Simulation summary

We ran PBEsol on WAl [P4/nmm] (remark: without LO-TO splitting) and found that its highest phonon wavenumber at q = 0 (without LO–TO splitting) is 368 cm^-1.
We ran PBEsol on Hf2MnIr [No. 225] (remark: without LO-TO splitting) and found that its highest phonon wavenumber at q = 0 (without LO–TO splitting) is 214 cm^-1.
We ran PET-OMat-S (machine-learned potential) on B20 RuGe (+2% uniaxial strain parallel to [111]) (remark: without LO-TO splitting) and found that its highest phonon wavenumber at q = 0 (without LO–TO splitting) is 287 cm^-1.
When RbTcF6 [No. 225] ((110) plane strained biaxially by +1%) is calculated with PET-OMat-S (machine-learned potential) (remark: without LO-TO splitting), the highest phonon wavenumber at q = 0 (without LO–TO splitting) is 626 cm^-1.
We ran PET-OMAD-S+D3(BJ) (machine-learned potential) on AsTe2 [C2/m] (remark: without LO-TO splitting) and found that its highest phonon wavenumber at q = 0 (without LO–TO splitting) is 192 cm^-1.
We ran PBEsol on In4As3Sb [No. 160] ((0001) plane strained biaxially by -1%) (remark: without LO-TO splitting) and found that its highest phonon wavenumber at q = 0 (without LO–TO splitting) is 216 cm^-1.
Experimentally, unstrained BiVO4 (monoclinic scheelite (clinobisvanite), C2/c) has a highest zone-centre phonon of 826 cm⁻¹ (powder, Raman spectroscopy). We ran r2SCAN on tetragonal scheelite bismuth vanadate (biaxially strained by +2% in the (001) plane, cell otherwise fixed) (remark: without LO-TO splitting) and found that its highest phonon wavenumber at q = 0 (without LO–TO splitting) is 805 cm^-1.
We ran PBEsol on Cd2ZnTe3 [No. 44] (remark: without LO-TO splitting) and found that its highest phonon wavenumber at q = 0 (without LO–TO splitting) is 176 cm^-1.
As measured, InP (F-43m) has a highest zone-centre phonon of 304 cm⁻¹ (at room temperature, by Raman scattering, on a single crystal). When InP (indium phosphide) [No. 187] is calculated with PBEsol (remark: without LO-TO splitting), the highest phonon wavenumber at q = 0 (without LO–TO splitting) is 196 cm^-1.
When Al2Ga2NAs3 [No. 8] is calculated with PET-OMAD-S (machine-learned potential) (remark: without LO-TO splitting), the highest phonon wavenumber at q = 0 (without LO–TO splitting) is 515 cm^-1.
We ran r2SCAN on Rb4Br2IClF4 [No. 38] (remark: without LO-TO splitting) and found that its highest phonon wavenumber at q = 0 (without LO–TO splitting) is 346 cm^-1.
When Rb2Na2HgP2 [No. 166] is calculated with PET-MAD-S 1.6+D3(BJ) (machine-learned potential) (remark: without LO-TO splitting), the highest phonon wavenumber at q = 0 (without LO–TO splitting) is 343 cm^-1.
We ran HSE06 on ScCuSe2 [No. 113] (with the lattice vectors of ScCuS2) (remark: without LO-TO splitting) and found that its highest phonon wavenumber at q = 0 (without LO–TO splitting) is 306 cm^-1.
When Zn2TeSe [No. 8] ((001) plane strained biaxially by +1.6%) is calculated with PBEsol (remark: without LO-TO splitting), the highest phonon wavenumber at q = 0 (without LO–TO splitting) is 234 cm^-1.
We ran Stillinger-Weber (force field) on CdHgSTe [No. 160] (remark: without LO-TO splitting) and found that its highest phonon wavenumber at q = 0 (without LO–TO splitting) is 349 cm^-1.
We ran PBEsol on Cd6STe5 [C222] (remark: without LO-TO splitting) and found that its highest phonon wavenumber at q = 0 (without LO–TO splitting) is 248 cm^-1.
In experiments on unstrained CdO (rocksalt, Fm-3m), the highest zone-centre phonon is 262 cm⁻¹ (infrared measurements). When CdO [Fm-3m] (-1.2% biaxial strain in the (001) plane) is calculated with HISS (remark: without LO-TO splitting), the highest phonon wavenumber at q = 0 (without LO–TO splitting) is 293 cm^-1.
When Pb4SnS4Se [No. 160] is calculated with PBEsol (remark: without LO-TO splitting), the highest phonon wavenumber at q = 0 (without LO–TO splitting) is 232 cm^-1.
We ran PET-OMat-S (machine-learned potential) on Li2HgSnSeTe3 [No. 8] (+1.6% uniaxial strain parallel to [010]) (remark: without LO-TO splitting) and found that its highest phonon wavenumber at q = 0 (without LO–TO splitting) is 338 cm^-1.
We ran PBEsol on PbSi3O8 [No. 10] (remark: without LO-TO splitting) and found that its highest phonon wavenumber at q = 0 (without LO–TO splitting) is 896 cm^-1.
When ScNiAs [F-43m] is calculated with AM05 (remark: without LO-TO splitting), the highest phonon wavenumber at q = 0 (without LO–TO splitting) is 270 cm^-1.
We ran PBEsol on Mg6Ga3Si2Ge [No. 5] ((001) plane strained biaxially by -2.4%) (remark: without LO-TO splitting) and found that its highest phonon wavenumber at q = 0 (without LO–TO splitting) is 354 cm^-1.
We ran PBEsol on LiAgSc2Te4 [No. 82] (remark: without LO-TO splitting) and found that its highest phonon wavenumber at q = 0 (without LO–TO splitting) is 289 cm^-1.
When PtSO4 [I-4] is calculated with MACE-MPA-0 (machine-learned potential) (remark: without LO-TO splitting), the highest phonon wavenumber at q = 0 (without LO–TO splitting) is 921 cm^-1.